{"formula": "MgO", "sg": "Fm-3m", "xc": "PBEsol", "lattice constant a [Å]": 4.217, "measured": "a = 4.2 Å (periclase, fully sintered)"}
{"formula": "orthorhombic Mn₃B₄", "sg": "Immm", "xc": "revPBE", "lattice constant a [Å]": 2.964, "lattice constant b [Å]": 3.004, "lattice constant c [Å]": 12.726, "measured": "a = 2.96, b = 3.032, c = 12.86 Å (diffraction, on the paper's own axes)"}
{"formula": "CsYCdSe3", "sg": "Cmcm", "xc": "r²SCAN+D4", "lattice constant a [Å]": 4.260, "lattice constant b [Å]": 15.969, "lattice constant c [Å]": 11.125, "measured": "a = 4.239, b = 15.819, c = 11.064 Å (153 K, diffraction, on the paper's own axes)"}
{"formula": "orthorhombic Pd₂Ga", "sg": "Pnma", "xc": "OFR2", "lattice constant a [Å]": 5.499, "lattice constant b [Å]": 4.039, "lattice constant c [Å]": 7.773, "measured": "a = 5.483, b = 4.056, c = 7.786 Å (295 K, diffraction, on the paper's own axes)"}